Ga2AlNAs2 (I-4m2) | SCAN (remark: doubtful: it includes the strain energy of another functional's geometry) | formation energy per atom: -0.3 eV/atom
WSiN2 (P3m1) | r²SCAN+SOC | formation energy per atom: -0.7 eV/atom
Al2NP (R-3m) | DFT-r2SCAN | formation energy per atom: -0.5 eV/atom
B2 GaRu | DFT-r2SCAN | formation energy per atom: -0.3 eV/atom [lab value: formation enthalpy = -70.8 kJ/mol, or -0.3669 eV/atom (powder, high-temperature direct synthesis calorimetry)]
perovskite KMgF3 (Pm-3m) | WC | formation energy per atom: -3.3 eV/atom
Nb2MoCN2 (P-6m2) | DFT-PBE | formation energy per atom: -0.7 eV/atom
InBP2 (P-4m2) | DFT-r2SCAN | formation energy per atom: 0.0 eV/atom
CaSi2Ge2 (P-3m1) | PBE+D3(BJ) | formation energy per atom: -0.2 eV/atom
CaCu2Sb2 (P-3m1) | DFT-PBEsol | formation energy per atom: -0.3 eV/atom
GaAl2NSb2 (Cm) | DFT (LDA) | formation energy per atom: -0.3 eV/atom
B2NP (Pmc21) | DFT-PBEsol | formation energy per atom: -0.5 eV/atom
Cs2GeCl6 (Fm-3m) | PET-MAD-S 1.6+D3(BJ) (machine-learned potential) | formation energy per atom: -1.7 eV/atom [lab value: formation enthalpy = -1.671 eV/atom (single crystal, 298 K)]